crystal; space group; system; experiment; functional; remark; result
LiTaOsSn intermetallic; F4̄3m, cubic; -; -; MS2; -; orientationally averaged effective hole mass (harmonic average) 0.494 mₑ
linzhiite (FeSi₂); -; -; volume = 12.88 Å³/atom (diffraction); LDA; -; V/N 11.9 Å³ per atom
BaY₃Pd intermetallic; Pm3̄m, cubic; -; -; PBEsol; -; formation energy per atom -0.19 eV atom⁻¹
Ta3Cr; Immm; on the lattice of V3Cr; -; r2SCAN; -; "⟨d_NN⟩ 2.479 Å; mean bond length between the Ta site and its 14 nearest neighbours 2.719 Å"
chalcopyrite CuGaS₂; -; -; -; PBEsol; -; formation energy per atom -0.62 eV atom⁻¹
Hf₂TaIr intermetallic; P4/mmm, tetragonal; -; -; PBEsol; -; formation energy per atom -0.44 eV atom⁻¹
LaAu₂ZnSn intermetallic; F222, orthorhombic; -; -; HSE06; -; V/N 22.6 Å³ per atom
Sc3Se2Te2; C2/m; -; -; r2SCAN; -; mean bond length between the Te site and its 5 nearest neighbours 2.952 Å
InB₂N₂P; P3m1, trigonal; -; -; r²SCAN+D3(BJ)-ATM; -; V/N 12.4 Å³ per atom
Sr₃SiCl₂; Immm, orthorhombic; -; -; PET-MAD-S 1.6 (machine-learned potential); -; V/N 31.4 Å³ per atom
InGa₃P₃Sb; Pm, monoclinic; -; -; r2SCAN; without LO-TO splitting; highest Γ-point phonon frequency 346 1/cm
palladium nickel silicide PdNi₃Si₄; Amm2, orthorhombic; (100) biaxial strain, ε = -2%; -; r²SCAN+rVV10; -; V/N 11.8 Å³ per atom